Calculated properties

Crystal  Symmetry  measured  Theory  Volume [Å³/atom]
W2SSe3  C2/m, monoclinic  -  r²SCAN+D3(BJ)  19.9
MnZnCl4  C2/m, monoclinic  -  rVV10  22.2
Cd4Zn2SSe5  P1, triclinic  -  r2SCAN meta-GGA  26.2
FeCoP  Pnma, orthorhombic  -  DFT (PBEsol)  10.5
Sc2InN3  P-3m1, trigonal  -  PET-OMat-S+D3(BJ) (machine-learned potential)  11.7
Ni4Bi3AsP4  P1, triclinic  -  DFT (PBEsol)  16.9
L10 PdNi  P4/mmm, tetragonal  -  DFT (PBEsol)  12.6
HfSTe  P3m1, trigonal  -  PBE+D3(BJ)  25.1
mitrofanovite Pt3Te4  -  volume = 23.21 Å³/atom (diffraction)  DFT (PBE)  24.7
MoSSe  P63mc, hexagonal  -  PET-OMAD-S+D3(BJ) (machine-learned potential)  17.4
zinc-blende ScN  F-43m, cubic  ScN (Fm-3m): volume = 11.46 Å³/atom (diffraction)  DFT (PBE)  14.7
AlGaP2  P-4m2, tetragonal  -  DFT (PBE)  20.9
beta-Si3N4  -  volume = 10.39 Å³/atom (150 K, diffraction)  CHGNet 0.3.0 (machine-learned potential)  10.6
Mg6TeSeO12  R-3, rhombohedral  -  DFT (PBEsol)  10.7
InGaAl2P4  P3m1, trigonal  -  DFT (PBEsol)  21.5
MoGeSi  I4mm, tetragonal  -  DFT (PBEsol)  14.0